Li₂Te₂O₅ in P2₁ | HSE06 | calculated electronic band gap 3.23 eV
Al4PS2Br5 in Cmc21 | HSE06 | calculated electronic band gap 4.38 eV
ThTe₂ in P3̄m1 | G0W0 with spin-orbit coupling | calculated electronic band gap 1.89 eV
Ru₄SeS₇ in Pm | HSE06 | calculated electronic band gap 1.60 eV
AlSi₃C₃N in P3m1 | GW (G0W0 from r2SCAN) | calculated electronic band gap 3.44 eV
As₂S₉ in R32 | r2SCAN+rVV10 | calculated electronic band gap 2.26 eV
CuScS₂ in P3̄m1 | DD-r2SCANH with spin-orbit coupling | calculated electronic band gap 2.71 eV [experimental value: CuScS2 (P3m1): band gap = 2.05 eV (powder, diffuse reflection spectroscopy)]
Zn₂As₂O₇ in C2/c | G0W0 with spin-orbit coupling | calculated electronic band gap 5.08 eV
Mg₂TaN₃ in C2/m | HSE06 | calculated electronic band gap 2.15 eV
BaMg₂CdAl₂Ge₂O₁₀F₂ in C2 | HSE06 | calculated electronic band gap 4.97 eV
GeSi₄H₂ in P3̄m1, start: r²SCAN | GW (G0W0 from r2SCAN) | calculated electronic band gap 1.65 eV
LiAl5Sb5I in Pmn21 | HSEsol | calculated electronic band gap 1.72 eV
CeNb3O9 in Pna21 | HSE06 | calculated electronic band gap 1.78 eV
K₂PtSb₂ in Cmcm | HSE06 | calculated electronic band gap 0.90 eV
Ba₄C₇ in I4̄2d | HSE06 | calculated electronic band gap 1.48 eV
Li₁₀BaLa₄Al₄SiO₂₀ in I4̄2m | HSE06 | calculated electronic band gap 6.55 eV
NdThNi4 in P6/mmm | PBEsol (remark: 4f levels left out) | calculated electronic band gap 0.00 eV
Cu₂SiTe₂Se in Cmc2₁ | HSE06 | calculated electronic band gap 1.01 eV
K₄Ba₁₀CuNb₁₅O₅₀ in P2/m | HSE06 | calculated electronic band gap 1.78 eV
CsNdTe₂ in R3̄m | DD-RSH-CAM (remark: 4f levels left out) | calculated electronic band gap 2.26 eV
pyrite-type OsO₂ | r2SCAN | calculated electronic band gap 0.00 eV
ferroelectric LiTaO₃ in R3c | an optimally tuned hybrid with spin-orbit coupling | calculated electronic band gap 5.94 eV [experimental value: band gap = 4.8 eV (powder, UV-vis diffuse reflectance)]
spinel MgRh₂O₄ in Fd3̄m, nonmagnetic calculation | r2SCAN | calculated electronic band gap 1.59 eV
GeSbTe₃ in R3̄ | HSE06 | calculated electronic band gap 0.54 eV
Al₂SiO₂N₂ in P4₁22 | HSE06 | calculated electronic band gap 5.37 eV [experimental value: Al2SiO2N2 (beta-sialon, P63/m): band gap = 5.0 eV (ceramic)]
Ca₄Se₃S in Pm3̄m | r2SCAN+rVV10 | calculated electronic band gap 2.51 eV
Bi₈In₃IrTa₄O₂₈ in P1 | HSE06 | calculated electronic band gap 2.38 eV
AgGeTeO₆ in C2 | HSE06 | calculated electronic band gap 1.96 eV
AgHgAl in P3̄m1 | r2SCAN | calculated electronic band gap 0.00 eV
Si₆P₂S₉ in C2 | HSEsol | calculated electronic band gap 2.96 eV
Tc₉Al₈Ge₁₀ in Cm | r2SCAN | calculated electronic band gap 0.00 eV
Rb₅Al₁₃O₂₂ in R3 | HSE06 | calculated electronic band gap 4.67 eV